Computed values

## YCrFeGe2 (I-4m2)
r2SCAN results
net spin moment: 0.00 μ_B/atom

## K3FeTe2O9 (P-1)
r2SCAN results
remark: the magnetic order is undecided
maximum magnetic moment on an individual atom: 3.74 μB
saturation magnetization: 0.00 T
energetic preference for ferromagnetism over the lowest-lying alternative ordering: -134 meV per magnetic atom

## rock-salt NaF (Fm-3m)
r2SCAN results
ρ: 2.88 g/cm^3
cohesive energy of the solid: 3.93 eV/atom
measured: density = 2.79 g/cm³ (293 K), cohesive energy = 3.96 eV per atom (NaCl type)

## Ra2AgO4 (I4/mmm)
PBEsol results
O p contribution to the DOS at the Fermi level: 76 %

## TaWNi3Ir3 (Pm)
r2SCAN results
ρ: 17.36 g/cm^3
cohesive energy of the solid: 6.77 eV/atom
density of states at the Fermi energy: 0.65 per eV per atom

## CaZn7Fe2O10 (Cm)
r2SCAN results
maximum magnetic moment on an individual atom: 3.26 μB
saturation magnetization: 0.00 T
spin polarization ratio at the Fermi energy (absolute value): 0.0 %
energetic preference for ferromagnetism over the lowest-lying alternative ordering: -26 meV per magnetic atom

## manganese(II) oxide (I-4m2)
r2SCANh results
cell volume per atom: 12.9 Å3/atom
measured: MnO (Fm-3m): volume = 10.98 Å³/atom (diffraction)

## Ba2Sb (I422)
r2SCAN results
maximum magnetic moment on an individual atom: 0.20 μB
saturation magnetization: 0.07 T
spin polarization ratio at the Fermi energy (absolute value): 35 %
energetic preference for ferromagnetism over the lowest-lying alternative ordering: 42 meV per magnetic atom